Simulation summary

- rock-salt lead selenide: optB86b-vdW volume per atom 29 A^3/atom; vs experiment: volume = 28.71 Å³/atom (diffraction)
- Sr2Pd2Pt2P3 (space group I-4m2): r2SCAN meta-GGA volume per atom 19 A^3/atom
- Ce4Te3 (space group I-43d): r²SCAN+rVV10 volume per atom 31 A^3/atom
- ScNbGe (space group I4/mmm): r2SCAN meta-GGA volume per atom 19 A^3/atom
- U2Ru2Sn (space group P4/mbm), non-spin-polarized: r2SCAN meta-GGA volume per atom 20 A^3/atom
- Mg4SiS6 (space group Cc): HSE06 hybrid DFT volume per atom 22 A^3/atom
- W31Pd (space group Fm-3m): r2SCAN meta-GGA volume per atom 16 A^3/atom
- Cu2PSe3 (space group C2/m): r2SCAN meta-GGA volume per atom 21 A^3/atom
- NaGaSi2O6 (space group C2/c): HSE06 hybrid DFT volume per atom 11 A^3/atom; vs experiment: volume = 10.40 Å³/atom (145 K, diffraction)
- Ag2ZnGeTe4 (space group I-42m): r2SCAN meta-GGA volume per atom 31 A^3/atom
- Sr7Nb6O20N (space group P-1), non-spin-polarized: r2SCAN meta-GGA volume per atom 13 A^3/atom
- defect chalcopyrite HgAl2Se4: r²SCAN+rVV10 volume per atom 26 A^3/atom; vs experiment: volume = 24.99 Å³/atom (diffraction)
- La2SnO2S3 (space group Pnma): r²SCAN+rVV10 volume per atom 20 A^3/atom
- Be3N2 (beryllium nitride) (space group P6_3/mmc): r²SCAN+rVV10 volume per atom 7 A^3/atom; vs experiment: Be3N2 (Ia-3): volume = 6.75 Å³/atom (diffraction)
- CaPd3Si2 (space group Imma): r2SCAN meta-GGA volume per atom 17 A^3/atom
- Ca16Zr15GeO48 (space group P-1): r²SCAN0 volume per atom 13 A^3/atom